When cubic BaZrO₃ is calculated with LDA, the calculated E_gap is 3.12 eV. In the lab, it shows a band gap of 5.3 eV (cubic perovskite). We ran GGA-PBEsol on Ta₂As₃ in C2/m and found that its volume is 18.5 A^3/atom. When Nb₂InC MAX phase (+0.75% (11-20) biaxial strain) is calculated with GGA-PBEsol, the calculated E_gap is 0.00 eV. In the lab, unstrained Nb2InC (P63/mmc) shows a band gap of 0 eV (a metal, no gap). We ran LAK on B3 HfN and found that its N(E) within ~0.2 eV of E_F is 0.297 states/eV per atom and its Fermi-surface average of v_F is 7.896 10⁵ m/s. When RbLiTaNbO6 in R3 (on the lattice of KLiTaNbO6) is calculated with GGA-PBE (remark: doubtful), the hole eff. mass (directional harmonic avg.) is 1.927 mₑ. We ran GGA-PBEsol on RuMoCN in P-6m2 (pressure: 4 GPa) and found that its N(E) within ~0.2 eV of E_F is 0.672 states/eV per atom. When Mg2Zn2S3Se in P3m1 is calculated with HSE06+D3(BJ), the calculated E_gap is 3.24 eV. When Mg3Ir in P63/mmc is calculated with GGA-PBE, the N(E) within ~0.2 eV of E_F is 0.314 states/eV per atom. We ran GGA-PBE on tetragonal NbRu and found that its volume is 16.1 A^3/atom. Experiment gives it a volume of 15.88 Å³/atom (diffraction). We ran PET-OMat-S (machine-learned potential) on LaMnCo in Imma and found that its volume is 17.5 A^3/atom. When GeSi₂ in I-4m2 is calculated with GFN1-xTB (tight binding), the lowest ω_opt(Γ) (< 0 if imaginary) is 82.01 1/cm. When Sc₅YN₆ in C2/m is calculated with vdW-DF (remark: doubtful: it includes the strain energy of another functional's geometry), the heat of formation is -2.15 eV/atom.